DFT results

Q: What does PET-OMAD-S (machine-learned potential) give for ZnYPO (#166) (-1.6% biaxial strain in the (10-10) plane)?
A: The volume is 15.7 Å³ per atom.

Task: estimate the r²SCAN result for the zirconium vanadium nitride ZrVN2 (#166) (at 4 GPa).
Answer: volume 10.2 Å³ per atom

Q: What does GGA-PBE give for PbSi5Ge6 (#156)?
A: The volume is 23.5 Å³ per atom.

Task: estimate the GGA-PBE result for kagome Sn6Mn6Lu (spins ferromagnetic).
Answer: volume 17.6 Å³ per atom

Q: What does SevenNet-0 (machine-learned potential) give for Zn2Mg2TeSe3 (#42) (+0.75% biaxial strain in the (001) plane)?
A: The volume is 26.9 Å³ per atom.

Q: What does DFT-LDA give for ZrO2 (P42/nmc)?
A: The volume is 10.8 Å³ per atom.
In the lab, it shows a volume of 11.16 Å³/atom (diffraction).

Task: estimate the GGA-PBEsol result for Zn5STe4 (R3m).
Answer: volume 26.2 Å³ per atom

Task: estimate the PBE+D3(BJ) result for CuScI3Br (Cm).
Answer: volume 30.8 Å³ per atom

Task: estimate the MACE-MPA-0 (machine-learned potential) result for the cadmium manganese zinc telluride CdMn2ZnTe4 (#8) (+1% biaxial strain in the (001) plane).
Answer: volume 33.4 Å³ per atom

Q: What does GGA-PBEsol give for the scandium gold germanide ScAuGe (#186) (+1% biaxial strain in the (11-20) plane)?
A: The volume is 18.5 Å³ per atom.
Experiment gives unstrained ScAuGe (P63mc) a volume of 18.34 Å³/atom (diffraction).

Task: estimate the GGA-PBE result for TiRh2CuAl8 intermetallic (#65) (-1.5% uniaxial strain along [001]).
Answer: volume 17.6 Å³ per atom

Q: What does PET-MAD-S 1.6 (machine-learned potential) give for MoCrNi2 intermetallic (#123) (-2.4% biaxial strain in the (001) plane)?
A: The volume is 11.5 Å³ per atom.